Calculated properties

ordered In0.5Al0.5P0.5As0.5(100) surface (Pmn2_1, No. 31), 4.1 Å thick layer by HSE06@PBE -> calculated minimum direct band gap 2.574 eV
SrAu2SnSe4 (I222) by OFR2 -> calculated minimum direct band gap 0.543 eV
rhombohedral BaBiO3 (R-3), (10-10) surface, 3.6 Å film by AM05 -> calculated minimum direct band gap 1.158 eV
Cd2Zn3S2Se3 (Imm2) by HISS -> calculated minimum direct band gap 2.402 eV
KIrS2 (P-3m1), (11-20) surface, 11.0 Å film by MS-PBEl -> calculated minimum direct band gap 0.590 eV
Al2PAs (R-3m), (11-20) surface, 7.2 Å film by HSE06 hybrid DFT -> calculated minimum direct band gap 0.867 eV
SrTiN2(100) surface (P4/nmm, No. 129), 9.6 Å thick layer by HSE06 hybrid DFT -> calculated minimum direct band gap 2.568 eV; vs measured: bulk SrTiN2 (P4/nmm): band gap = 1.63 eV (polycrystal, optical absorption edge)
CaPtH4(100) surface (Immm, No. 71), 11.6 Å thick layer by HISS -> calculated minimum direct band gap 2.669 eV
RbNbAsO5Cl (P4/nmm), (100) surface, 6.7 Å film by HSE03 -> calculated minimum direct band gap 4.903 eV
Hf2PtS3Se3 (Cm, No. 8) by r2SCAN+D3(BJ) -> calculated minimum direct band gap 1.233 eV
BeZn2Te3(100) surface (Imm2, No. 44), 8.4 Å thick layer by HSE12 -> calculated minimum direct band gap 3.160 eV
tristrontium dibismuthide(11-20) surface (P-3m1, No. 164), 14.1 Å thick layer by HSEsol -> calculated minimum direct band gap 0.497 eV
InAl4P2As3 (Imm2), (100) surface, 8.0 Å film by MS2 -> calculated minimum direct band gap 1.558 eV
CsTl2NbTe4 (I-42m), (100) surface, 16.4 Å film by HISS -> calculated minimum direct band gap 2.118 eV
dibarium trisilicate (P2_1/c, No. 14) by HSEsol -> calculated minimum direct band gap 6.193 eV
AgGaOS(001) surface (P2_1/c, No. 14), 11.6 Å thick layer by r2SCAN meta-GGA -> calculated minimum direct band gap 2.050 eV
BaAgI3 (C2/m) by HSE06 hybrid DFT -> calculated minimum direct band gap 3.722 eV, harmonic average of the effective mass of holes over crystal directions 0.656 m₀
Hg2ZnS3 (Cmc21), (010) surface, 10.5 Å film by optB88-vdW -> calculated minimum direct band gap 0.884 eV
YTaO4 (I41md), (110) surface, 12.2 Å film by HSEsol -> calculated minimum direct band gap 5.010 eV; vs measured: bulk YTaO4 (C2/c): optical gap = 5.0 eV (single crystal, absorption edge from Tauc plots of polarized transmittance)
Pb3SeTe2 (Pmmn), (100) surface, 4.5 Å film by HSE06 hybrid DFT -> calculated minimum direct band gap 1.735 eV
GaAlNAs (Pmn21), (100) surface, 8.7 Å film by HSE06 hybrid DFT -> calculated minimum direct band gap 2.138 eV
RbLiCl2 (Cmcm), (100) surface, 8.2 Å film by r2SCAN meta-GGA -> calculated minimum direct band gap 5.367 eV
CaZrP2 (R3m), (11-20) surface, 3.8 Å film by HSE06 hybrid DFT -> calculated minimum direct band gap 1.312 eV
yttrium disulfide(010) surface (C2/m, No. 12), 4.3 Å thick layer by HSE06 hybrid DFT -> calculated minimum direct band gap 3.144 eV
PdSeS (P3m1, No. 156), free-standing 2D crystal, 1L nanosheet by rev-vdW-DF2 -> calculated minimum direct band gap 1.173 eV; vs measured: bulk PdSeS (alloy, Pbca): band gap = 0.65 eV
Ti2GeO6(110) surface (C2/c, No. 15), 7.7 Å thick layer by GGA-PBEsol -> calculated minimum direct band gap 3.740 eV
ordered HfS0.2Se1.6Te0.2 (Cm, No. 8), free-standing 2D crystal, 1L nanosheet by rVV10 -> calculated minimum direct band gap 1.239 eV
chalcopyrite copper gallium diselenide(110) surface, 7.9 Å thick layer by HSEsol -> calculated minimum direct band gap 2.076 eV; vs measured: bulk CuGaSe2 (chalcopyrite, I-42d): band gap = 1.63 eV (298 K, one of two listed values)
ordered PbSe0.5Te0.5(010) surface (C2/m, No. 12), 4.4 Å thick layer by HSE06 hybrid DFT -> calculated minimum direct band gap 2.045 eV; vs measured: bulk PbSe0.5Te0.5 (alloy, Fm-3m): band gap = 0.3 eV (300 K, optical gap)
PoBiBr (P3m1, No. 156), free-standing 2D crystal, 1L nanosheet by r2SCAN+D3(BJ) -> calculated minimum direct band gap 1.749 eV
ordered Mg0.25Hg0.25Zn0.5S(11-20) surface (R3m, No. 160), 3.9 Å thick layer by HSEsol -> calculated minimum direct band gap 3.559 eV
Ca2MgO3(001) surface (Immm, No. 71), 9.8 Å thick layer by HSE03 -> calculated minimum direct band gap 2.899 eV